At the HSE06@PBE level, rhombohedral SnP2S6 in R3, rhombohedral shows a calculated smallest direct gap of 2.246 eV.
According to PBEsol+D3, emplectite (BiCuS2) has a calculated smallest direct gap of 0.701 eV. In experiments on BiCuS2 (Pnma), the band gap is 1.65 eV (approximate value).
At the PBE0@PBE level, 2H-SnS2 in P-3m1 shows a calculated smallest direct gap of 3.292 eV. As measured, it has a smallest direct gap of 2.88 eV (CdI2 type, single crystal, forbidden direct transitions, optical absorption).
According to r²SCAN+D4, a sheet of rhombohedral ordered AlSe0.5S0.5 in R3m, rhombohedral (layer count 1) has a calculated smallest direct gap of 3.077 eV.
At the HSE06@PBE level, the orthorhombic LiC(100) surface in Immm, orthorhombic (t_film = 9.1 Å) shows a calculated smallest direct gap of 4.661 eV.
At the HSE06@PBE level, cubic Na2S shows a calculated smallest direct gap of 3.391 eV.
According to LDA, the hexagonal Tl3Cl2I(11-20) surface in P-6m2, hexagonal (t_film = 6.9 Å) has a calculated smallest direct gap of 2.283 eV.
According to HSE06@PBE, orthorhombic Zn2CdS2Se in Imm2, orthorhombic has a calculated smallest direct gap of 2.250 eV.
At the GGA-PBEsol level, the (001) surface of AlPO4 in P21 (4.5 Å film) shows a calculated smallest direct gap of 5.486 eV.
At the r²SCAN level, the (110) surface of CaBrCl in P2/m (10.6 Å film) shows a calculated smallest direct gap of 5.162 eV.
At the HSE06@PBE level, the γ-AlLiO2(001) surface (t_film = 6.3 Å) shows a calculated smallest direct gap of 5.534 eV.
At the GLLB-SC level, a (11-20) film of GaSb (about 8 Å thick, with As for the outermost Sb) shows a calculated smallest direct gap of 2.151 eV.
At the GGA-PBEsol level, the rhombohedral GaScO3(11-20) surface in R3c, rhombohedral (t_film = 7.7 Å) shows a calculated smallest direct gap of 2.872 eV.
At the GGA-PBE level, the trigonal ordered Sn0.25Ge0.75(11-20) surface in P3m1, trigonal (8.3 Å layer with hydrogen surface passivation) shows a calculated smallest direct gap of 1.242 eV.
According to PBE0@PBE, the monoclinic AlGaIn4N6(010) surface in Cm, monoclinic (t_film = 10.2 Å) has a calculated smallest direct gap of 2.342 eV.
According to GGA-PBE, HgZn3S4 in Cm has a calculated smallest direct gap of 1.090 eV.
At the PBE0@PBE level, NaHFCl in R3m shows a calculated smallest direct gap of 6.899 eV.
At the r²SCAN level, hexagonal ordered Si0.5Sn0.5 in P-6m2, hexagonal shows a calculated smallest direct gap of 0.394 eV.
According to GGA-PBE, the orthorhombic TiSiO4(100) surface in Cmmm, orthorhombic (t_film = 9.4 Å) has a calculated smallest direct gap of 0.655 eV.
According to vdW-DF, the monoclinic V2Cd2O7(110) surface in C2/m, monoclinic (t_film = 11.1 Å) has a calculated smallest direct gap of 2.684 eV.
At the GGA-PBEsol level, the (11-20) surface of In2Ga2As3Sb in R3m (10.6 Å film) shows a calculated smallest direct gap of 0.637 eV.
According to GGA-PBE, SrZrO3 in Pnma has a calculated smallest direct gap of 3.845 eV.
According to HSEsol, β-V2O5 in P21/m, monoclinic has a calculated smallest direct gap of 3.031 eV. Experiment gives V2O5 (Pmmn) a smallest direct gap of 2.3 eV (powder, diffuse reflectance).
According to HSE06@PBE, the (10-10) surface of BaCa2F6 in P-3m1 (14.0 Å film) has a calculated smallest direct gap of 7.719 eV.
According to PBE0@PBE, the zinc-blende AlN(110) surface (t_film = 6.2 Å) has a calculated smallest direct gap of 4.712 eV. Experiment gives AlN (F-43m) a smallest direct gap of 5.93 eV (film, spectroscopic ellipsometry).
At the HSE06@PBE level, monoclinic AlGa2Li3O6 in C2/m, monoclinic shows a calculated smallest direct gap of 6.785 eV.
According to HSE06@PBE, the (110) surface of RbBr in Pm-3m (22.4 Å film) has a calculated smallest direct gap of 4.998 eV. Experiment gives bulk RbBr (NaCl structure, Fm-3m) a band gap of 7.51 eV.
According to HSE06@PBE, orthorhombic LiNa2N3O6 in Imm2, orthorhombic has a calculated smallest direct gap of 4.311 eV.
According to HSEsol, a sheet of monoclinic As4P3I3 in Cm, monoclinic (layer count 1) has a calculated smallest direct gap of 0.691 eV.
At the GGA-PBE level, orthorhombic SnGeSSe in Pmc21, orthorhombic shows a calculated smallest direct gap of 0.867 eV.
According to r²SCAN+rVV10, a sheet of trigonal BiTeI in P3m1, trigonal (2 ML) has a calculated smallest direct gap of 1.643 eV. Experimentally, bulk BiTeI (P-3m1) has a band gap of 0.38 eV.
At the GGA-PBEsol level, the orthorhombic ordered Sc0.6In0.4N(010) surface in Immm, orthorhombic (t_film = 6.8 Å) shows a calculated smallest direct gap of 1.206 eV.